## monoclinic RbTa₃O₇(O₂) (space group C2/m)
HSE06 hybrid DFT results
volume: 14.8 Å³ per atom

## monoclinic Pb₂Lu₁₇Ta₅O₄₂ (space group C2)
HSEsol results
volume: 12.6 Å³ per atom

## rhombohedral MgZnTeSe (space group R3m)
HSEsol results
volume: 27.1 Å³ per atom

## monoclinic CaBeSi₂P₄ (space group Pc)
HSE06 hybrid DFT results
volume: 21.1 Å³ per atom

## Fe4BSb2 (space group I4/mcm)
r2SCAN meta-GGA results
volume: 14.4 Å³ per atom

## rhombohedral NdAlF₆ (space group R3̄)
r2SCAN meta-GGA results
volume: 14.6 Å³ per atom

## rhombohedral Sc₂ZrRe₃Os₂ (space group R3̄m)
r2SCAN meta-GGA results
volume: 17.3 Å³ per atom

## tetragonal BaPrRu₄Si₂As₂ (space group P4/mmm)
r2SCAN meta-GGA results
volume: 19.5 Å³ per atom

## tetragonal Na₂Ni₂N (space group P4/mmm)
r2SCAN meta-GGA results
volume: 13.3 Å³ per atom

## tetragonal Ti₄WN₅ (space group I4/m)
r2SCAN meta-GGA results
volume: 9.6 Å³ per atom

## perovskite strontium hafnium sulfide (space group Pnma)
r2SCAN meta-GGA results
volume: 23.2 Å³ per atom

## orthorhombic CoPtP (space group Pnma)
r2SCAN meta-GGA results
volume: 12.8 Å³ per atom

## triclinic Tl₄Sr₈Nb₁₁MoO₃₉N (space group P1)
r²SCANh results
volume: 14.6 Å³ per atom

## monoclinic nickel metasilicate (NiSiO₃) (space group P2₁/c)
r2SCAN meta-GGA results
volume: 10.2 Å³ per atom

## rhombohedral neodymium oxide (Nd₂O₃) (space group R3̄c)
HSE06 hybrid DFT results
volume: 16.6 Å³ per atom
experiment: Nd2O3 (P321): volume = 15.35 Å³/atom (diffraction)

## triclinic Hf₁₆O₃₁Te (space group P1)
r2SCAN meta-GGA results
volume: 11.9 Å³ per atom